Calculated properties

* WPd4Ag in Pmmm: MACE-MPA-0 (machine-learned potential) average volume per atom 15.7 Å³ per atom
* Cr₅Ge₃C in #193, -2.4% uniaxial strain along [0001]: PBEsol average volume per atom 11.4 Å³ per atom
* NbV₅ in #65: HSE12s (remark: doubtful: it relaxed to a cell whose proportions differ from the given one's by over 8%) average volume per atom 13.9 Å³ per atom
* Mo₃Pt₅ in #123: MEAM (force field) (remark: doubtful: it relaxed to a cell whose proportions differ from the given one's by over 8%) average volume per atom 14.9 Å³ per atom
* Sr₂LaNbO₆ in #12: PBEsol average volume per atom 14.9 Å³ per atom
* Ru₆Al₅Ge in #65: r²SCAN average volume per atom 13.3 Å³ per atom
* PbHfS₃ in #160: HSE06 average volume per atom 25.2 Å³ per atom [experimental value: PbHfS3 (Pnma): volume 23.40 Å³/atom (diffraction)]
* Ni₃SbI₃ in #6: optB88-vdW average volume per atom 26.0 Å³ per atom
* Nb8Fe in Fmmm: r2SCAN+rVV10 average volume per atom 17.0 Å³ per atom
* VSe in #194, +2% biaxial strain in the (0001) plane: HSE06 (remark: not the ground state) average volume per atom 19.9 Å³ per atom [experimental value: unstrained VSe (P63/mmc): volume 16.59 Å³/atom (diffraction)]
* Ir₃CuZn₄ in #69: r²SCAN average volume per atom 13.4 Å³ per atom
* Ca₈InN₄ in #166: PET-OMat-S (machine-learned potential) average volume per atom 26.8 Å³ per atom